First-principles data

Calculations on Pd₂CaAs₂ (I4/mmm) with RPBE yield a theoretical energy gap of 0.00 eV. When Pd2CaAs2 (I4/mmm) is measured, the band gap is 0 eV (a metal, no gap).
With r2SCAN meta-GGA, we obtain for PtTiSi (F-43m) a theoretical energy gap of 1.12 eV.
With HSE06 hybrid DFT, we obtain for anti-CdCl2-type cesium oxide a theoretical energy gap of 1.94 eV. As measured, Cs2O (R-3m) has a band gap of 2.0 eV (approximate).
With r2SCAN meta-GGA, we obtain for HfBaH₆ (R-3m) a theoretical energy gap of 0.00 eV.
Calculations on Co₃Si (P6₃/mmc) (spins alternating (0001) planes) with DFT (PBEsol) yield a theoretical energy gap of 0.00 eV. In the lab, Co3Si (phase not stated) shows a band gap of 0 eV (metallic, no gap).
Calculations on Be4Se3S (P-43m) (-2% biaxial strain in the (111) plane) with HSE06@PBE yield a theoretical energy gap of 3.29 eV.
Calculations on vacancy-ordered double perovskite cesium hexachlorostannate (+2.4% biaxial strain in the (001) plane) with vdW-DF-cx yield a theoretical energy gap of 2.18 eV. Experiment gives unstrained Cs2SnCl6 (Fm-3m) an optical gap of 4.89 eV (powder, diffuse reflectance).
With DFT (PBE), we obtain for manganese nickel nitride (P4/mmm) (+0.5% uniaxial strain along [110]) a theoretical energy gap of 0.00 eV.
With DFT (PBEsol), we obtain for ε-FeSi (P213) (-4.5% uniaxial strain along [111]) (remark: doubtful: the gap is so narrow that the bands may be crossed or inverted) a theoretical energy gap of 0.05 eV. In the lab, unstrained FeSi (P213) shows a band gap of 0.06 eV (electrical transport).
With HSE06@PBE, we obtain for a 2D sheet of arsenic trisulfide (-1% uniaxial strain in its plane, at right angles to a shortest lattice vector) a theoretical energy gap of 2.81 eV.
With HSE06@PBE, we obtain for YLuAl2O6 (P-3m1) (at 5 GPa) a theoretical energy gap of 5.78 eV.
Calculations on PbMgO₂ (P4/nmm) (-1.6% uniaxial strain along [001]) with LAK yield a theoretical energy gap of 2.23 eV.
Calculations on PbTiO3 (I4/mcm) with DFT (PBE) yield a theoretical energy gap of 1.59 eV.
Calculations on vanadium monoxide (R-3m) (-1% uniaxial strain along [0001]) with PBE+U yield a theoretical energy gap of 1.94 eV.
With r2SCAN0, we obtain for MgZn4O5 (C2/m) (-1.5% biaxial strain in the (001) plane, other dimensions held) a theoretical energy gap of 4.59 eV. In the lab, Mg0.2Zn0.8O (wurtzite, P63mc) shows a band gap of 3.58 eV (film, 300 K, UV-Vis transmittance and reflectance).
With HSE06@PBE, we obtain for a 2D sheet of gallium selenide (+3% uniaxial strain in its plane, at right angles to a shortest lattice vector, other dimensions held) a theoretical energy gap of 2.21 eV.
Calculations on Sn₂AuSb₂ (C222) (-0.75% uniaxial strain along [100]) with PBEsol+D3(BJ) yield a theoretical energy gap of 0.00 eV.
With GW (G₀W₀@PBE), we obtain for AlGaO₃ (R3m) a theoretical energy gap of 5.05 eV. When AlGaO3 (alloy, R-3c) is measured, the band gap is 6.45 eV (film, XPS energy-loss onset).
Calculations on Pb2ZrTiO6 (P4mm) with DFT (PBE) yield a theoretical energy gap of 2.38 eV.
Calculations on MgBa₂F₆ (P-3m1) with DFT-LDA yield a theoretical energy gap of 4.80 eV.
Calculations on Li3SrAlTe4 (P-43m) with DFT (PBE) yield a theoretical energy gap of 1.44 eV.
Calculations on GaNbO4 (Pmc21) with DFT (PBEsol) yield a theoretical energy gap of 2.08 eV.
Calculations on HAlO₂ (Pmn2₁) with WC yield a theoretical energy gap of 6.08 eV.
Calculations on AlIn₂As₃ (I-4m2) (-3.6% biaxial strain in the (110) plane) with HSE06@PBE yield a theoretical energy gap of 0.78 eV.